Simulation summary

tetragonal lead(II) titanate (space group P4mm)
functional: LAK
remark: doubtful: it relaxed to a cell whose proportions differ from the given one's by over 8%
volume per atom: 14.0 Å^3/atom
lab value: volume = 12.67 Å³/atom (158 K, diffraction)

ordered GeTe0.25Se0.75, freestanding sheet
functional: GGA-PBE
IP: 4.39 eV

WSiGe (space group Pmmn)
functional: GGA-PBEsol
density of states N(E) averaged over approximately E_F ± 0.4 eV: 0.204 states/eV per atom

Hf-Co compound HfCo2 (space group Fd-3m), Co_{Hf}^{0} center, 24-atom cell, Hf-rich
functional: GGA-PBEsol
E_form: 1.88 eV

NbW2Mo2 (space group Fmm2)
functional: GGA-PBEsol
density of states N(E) averaged over approximately E_F ± 0.2 eV: 0.478 states/eV per atom

Pt-Cu compound PtCu (space group R-3m)
functional: SevenNet-0 (machine-learned potential)
volume per atom: 14.0 Å^3/atom

α-germanium(II) selenide (space group Pnma), freestanding sheet, 1 layer
functional: HSE06@PBE
calculated VBM–CBM gap: 1.75 eV
lab value: GeSe (Pnma): band gap = 1.26 eV (nanostructure, 4 layers, diffuse reflectance)

Pt3HfSe4Te4 (space group P3m1), freestanding sheet, 2 layers
functional: r²SCAN
remark: doubtful
EA: 5.48 eV

Ti2GaSi (titanium gallium silicide) (space group Pmc21), (010) face, 10.2 Å film
functional: SevenNet-l3i5 (machine-learned potential)
specific surface energy: 1.90 J m-2

TiIrSi2 (titanium iridium silicide) (space group P21/m), (010) face, 8.0 Å film
functional: GGA-PBEsol
density of states N(E) averaged over approximately E_F ± 0.2 eV: 0.625 states/eV per atom

ordered In0.5Ga0.5Se0.5Te0.5 (space group R3m)
functional: PBE+D3(BJ)
remark: without LO-TO splitting
highest phonon wavenumber at q = 0 (without LO–TO splitting): 250 1/cm

LaAuO2 (lanthanum gold oxide) (space group R-3m), Ni_{Au} center, 25% Ni
functional: r²SCAN
calculated highest occupied to lowest unoccupied eigenvalue gap: 0.000 eV

chalcopyrite silver thioaluminate (space group I-42d)
functional: PBE0
calculated largest E_g near the Fermi energy: 3.822 eV
calculated highest occupied to lowest unoccupied eigenvalue gap: 3.822 eV
lab value: band gap = 3.13 eV (chalcopyrite)

CrBr3 (chromic bromide) (space group R-3), freestanding sheet, 3 layers
functional: DFT-LDA
IP: 6.35 eV

ThReB4 (thorium rhenium boride) (space group Cmmm)
functional: r²SCAN
lattice parameter a: 7.479 Å
b-axis length: 9.571 Å
lattice constant c: 3.739 Å

Zr2TaC3 (zirconium tantalum carbide) (space group I4/mmm), (001) face, 6.9 Å film
functional: GGA-PBEsol
mean nearest-neighbour distance: 2.216 Å
slab thickness d between the centres of the outermost atoms: 4.481 Å
minimum interatomic distance: 2.191 Å

La3Al3N2O6 (space group Cm), neutral La vacancy (next to 1 N and 3 O), 28-atom cell, from the pure elements
functional: GGA-PBEsol
E_form: 10.18 eV

GaIn2As2Sb (010) (space group Imm2), 13.1 Å film
functional: GGA-PBE
specific surface energy: 0.46 J m-2

Ga2Te3 (gallium sesquitelluride) (space group R-3m), (11-20) face, 6.1 Å film
functional: GGA-PBEsol
workfunction: 4.87 eV

Zr-V-Mn-Os compound ZrVMnOs (space group F-43m), (110) face, 4.4 Å film
functional: GGA-PBE
remark: doubtful
specific surface energy: 2.05 J m-2

spinel MnSc2Se4, Va_{Se}^{0} center, 28-atom cell
functional: GGA-PBE
remark: doubtful: the moment doesn't fit the electron count, so bands are partly filled on this k-mesh
cell spin magnetic moment: 18.12 μB
maximum local spin moment: 4.201 μB

Fe-Co-Ni compound Fe3Co2Ni (space group Cmmm), (010) face, 11.7 Å film
functional: RPBE
density of states N(E) averaged over approximately E_F ± 0.2 eV: 0.940 states/eV per atom
degree of spin polarisation around E_F: -64.24 %
maximum local spin moment: 3.001 μB

stibiocolumbite (SbNbO4)
functional: r²SCAN
lattice parameter a: 5.566 Å
b-axis length: 4.937 Å
lattice constant c: 11.91 Å
lab value: a = 5.557, b = 4.932, c = 11.795 Å (diffraction, on the paper's own axes)

InAlO3 (indium aluminum oxide) (space group P63/mmc), (10-10) face, 5.6 Å film
functional: PBEsol+D3
IP: 6.15 eV